Computed values

Calculations on NbMnAs2 (P-3m1) with DFT (LDA) yield a density of states within about 0.2 eV of the Fermi level of 0.628 states/eV per atom, a mean Fermi velocity of 2.907 10⁵ m/s, a spin polarisation near the Fermi level of -17.82 % and a largest spin moment on one atom of 2.055 μB.
Calculations on HgInGaTe4 (I-4) (+1.5% biaxial strain in the (001) plane) with DFT (PBE) yield a lowest optical phonon at the zone centre (negative if imaginary) of 38.04 cm⁻¹.
Calculations on La3ScC (Pm-3m) with PET-MAD-S 1.6 (machine-learned potential) yield a lowest optical phonon at the zone centre (negative if imaginary) of 65.66 cm⁻¹.
Calculations on InYN2 (P-3m1) with hybrid DFT (HSE06) yield a computed smallest direct gap of 2.018 eV.
With PET-OMAD-S+D3(BJ) (machine-learned potential), we obtain for Li2SrTa2O7 (I4/mmm) a volume of 11.4 Å³ per atom. Measurements on it find a volume of 11.83 Å³/atom (diffraction).
With MACE-MPA-0 (machine-learned potential), we obtain for AgMo (Cmmm) (remark: without LO-TO splitting) a highest zone-center phonon of 173 cm⁻¹.
Calculations on Al2NaAs2 (R-3m) with rev-vdW-DF2 yield a computed band gap of 0.00 eV.
Calculations on ZrGeO4 (Pmn21) with MACE-MPA-0+D3(BJ) (machine-learned potential) (remark: without LO-TO splitting) yield a highest zone-center phonon of 751 cm⁻¹. Measurements on ZrGeO4 (I41/a) find a highest zone-centre phonon of 802 cm⁻¹ (powder, Raman spectroscopy).
Calculations on rock-salt NbC (Fm-3m) (+0.75% biaxial strain in the (001) plane) with PET-OMat-S (machine-learned potential) yield an energy relative to the unstrained cell of 2.522 meV/atom and a mean in-plane stress, positive in tension of 4.598 GPa.
With MACE-MPA-0 (machine-learned potential), we obtain for RuTiBa2O6 (Fm-3m) a bulk modulus of 168 GPa.
Calculations on RuPbSr2O6 (P4/mmm) with SevenNet-0 (machine-learned potential) yield an elastic constant C44 of 39.44 GPa, a Poisson's ratio (Hill average) of 0.319, a longitudinal speed of sound in a polycrystal of 5.236 km/s, a transverse speed of sound in a polycrystal of 2.700 km/s and an elastic Debye temperature of 368.5 K.
Calculations on RbAu3Se2 (P-3m1) with DFT (PBEsol) (remark: without LO-TO splitting) yield a highest zone-center phonon of 248 cm⁻¹.
Calculations on hexagonal Ge2Sb2Te5 (P-3m1) (+0.5% [1-100] uniaxial strain) with DFT (LDA) yield a computed band gap of 0.19 eV. Measurements on unstrained Ge2Sb2Te5 (hexagonal, P-3m1) find an optical gap of 0.5 eV.
Calculations on VHf4C5 (R-3m) with SevenNet-l3i5 (machine-learned potential) yield an elastic constant C44 of 180.8 GPa, a Poisson's ratio (Hill average) of 0.224, a longitudinal speed of sound in a polycrystal of 6.370 km/s, a transverse speed of sound in a polycrystal of 3.799 km/s and an elastic Debye temperature of 549.2 K.
With GW (G0W0@PBE), we obtain for MoHfSrO6 (F-43m) a computed band gap of 2.25 eV.
Calculations on Nb2TiCN2 (Imm2) (+0.75% [001] uniaxial strain) with DFT (PBEsol) yield a volume of 10.3 Å³ per atom.
Calculations on Sn2GeSi (P-4m2) (-1% biaxial strain parallel to (001)) with PET-OMat-S (machine-learned potential) (remark: without LO-TO splitting) yield a highest zone-center phonon of 326 cm⁻¹.
With SevenNet-l3i5 (machine-learned potential), we obtain for alpha-AlLiO2 (R-3m) a volume of 8.3 Å³ per atom. Experimentally, AlLiO2 (P41212) has a volume of 10.43 Å³/atom (345 K, diffraction).
Calculations on W6SrO18 (P6/mmm) with DFT (PBE) yield a density of states within about 0.4 eV of the Fermi level of 0.164 states/eV per atom.
With DFT (PBEsol), we obtain for Al8Co4Hf (I4/mmm) a lattice constant a of 8.360 Å, a lattice constant c of 5.016 Å, a density of 5.968 g/cm³ and a mean distance to the nearest neighbour of 2.506 Å.
With hybrid DFT (HSE06), we obtain for ZnCdSe2 (P-3m1) a computed smallest direct gap of 1.903 eV. In the lab, ZnCdSe2 (alloy, F-43m) shows a band gap of 2.1 eV (experimental value quoted from Adachi's 2009 compilation).
Calculations on NiCo2RuSi8 (Cmmm) with GFN1-xTB (tight binding) (remark: doubtful: it relaxed to a cell whose proportions differ from the given one's by over 8%) yield a volume of 14.7 Å³ per atom.
With PBEsol+U, we obtain for a sheet of MnI2 an electron affinity of 3.17 eV.
Calculations on Co3Li2F8 (R-3m) (at a pressure of 2 GPa) with rev-vdW-DF2 yield a change in volume of -4.159 %.
Calculations on AlGa4As4Sb (Imm2) (-3.6% [001] uniaxial strain) with GFN1-xTB (tight binding) yield a volume of 24.3 Å³ per atom.
With DFT (PBE), we obtain for Pd3Li2SO8 (R-3m) a volume of 11.4 Å³ per atom.
Calculations on 4H-ZnS (starting from the P63mc structure) with Stillinger-Weber (force field) yield a volume of 19.7 Å³ per atom. Experiment gives ZnS (P63mc) a volume of 19.81 Å³/atom (4-layer polytype, diffraction).
Calculations on Y2GaN3 (P3m1) with PBE0@PBE yield a computed smallest direct gap of 2.407 eV.
With PET-OMat-S (machine-learned potential), we obtain for MoWN2 (P3m1) (remark: without LO-TO splitting) a highest zone-center phonon of 621 cm⁻¹.
Calculations on CoFe3B4 (Pm) (+2% [001] uniaxial strain) with DFT (r2SCAN) (remark: doubtful) yield a longest distance from Fe to its first shell of neighbours of 2.203 Å.
With DFT (r2SCAN), we obtain for LiBaAs (P-6m2) (-2.4% biaxial strain in the (0001) plane) a lowest optical phonon at the zone centre (negative if imaginary) of 85.68 cm⁻¹.
With optB88-vdW, we obtain for ZrTaN2 (P3m1) (at a pressure of 1.5 GPa) a computed band gap of 0.00 eV.